Computed values

When unstrained NiAl (Pm-3m) is measured, the volume is 11.96 Å³/atom (diffraction). B2 nickel monoaluminide (uniaxial [110] strain of -1%) was studied in PBEsol, where its cell volume per atom equals 11.7 A^3/atom.